Calculated properties

Compound  Symmetry  Case  lab value  Functional  Calculated band gap [eV]
beta-NaFeO2-type MgSiN₂  -  lattice fixed to that of MnSiN₂  unstrained MgSiN2 (wurtzite-type superstructure, orthorhombic, Pna21): band gap 5.6 eV (powder, X-ray absorption and emission spectroscopy)  PBE0  6.53
B20 MnSi  P2₁3, no. 198  +3% biaxial strain parallel to (111)  unstrained MnSi (P213): band gap 0 eV (a metal, no gap)  LDA  0.00
YIn2GaN4  I4/mmm  -  -  PBE  0.00
Al2S3  P61  at 2 GPa  Al2S3 (α, P61) at ambient pressure: band gap 4.1 eV (300 K)  HSE06@PBE  3.92